Calculated properties

GaCu4Mg3 [I4/mmm, no. 139] was studied in r2SCAN+SOC, where its volume equals 14.5 Å³/atom.

GaAlTe2 [P4/nmm, no. 129] ((001) in-plane biaxial strain of -1%) was studied in DFT-r2SCAN, where its volume equals 24.7 Å³/atom.

Within DFT-PBEsol, VNbTaN3 [P3m1, no. 156] ((0001) in-plane biaxial strain of +1.5%) is found to have a volume of 10.2 Å³/atom.

Within DFT-PBEsol, Mn6S4SeTe [Cm, no. 8] (remark: not the ground state) is found to have a volume of 22.3 Å³/atom.

Within r2SCAN+D3(BJ), AsP3 [R3m, no. 160] ((0001) in-plane biaxial strain of -2.25%) is found to have a volume of 22.5 Å³/atom.

When IrCr3 (Pm-3n) at ambient pressure is measured, the volume is 12.71 Å³/atom (diffraction). A15 IrCr3 (external pressure of 5 GPa) was studied in MS2, where its volume equals 11.8 Å³/atom.

Cs2SeO3 [P321, no. 150] was studied in DFT-PBEsol, where its volume equals 24.6 Å³/atom.

Within PET-OMAD-S (machine-learned potential), La2TiN2Te2 [I4/mmm] is found to have a volume of 21.2 Å³/atom.

IrNi5 [P-62m] (at 8 GPa) was studied in HSEsol (remark: doubtful), where its volume equals 11.0 Å³/atom.

Within optB88-vdW, WGe2 [I4/mmm, no. 139] ((110) in-plane biaxial strain of +1.2%) is found to have a volume of 16.2 Å³/atom.

Au3AgIn3Sb2 [I-4m2] (-2% biaxial strain in the (110) plane) was studied in DFT-r2SCAN, where its volume equals 23.8 Å³/atom.

Ga2In2P3As [R3m, no. 160] was studied in MS0, where its volume equals 23.8 Å³/atom.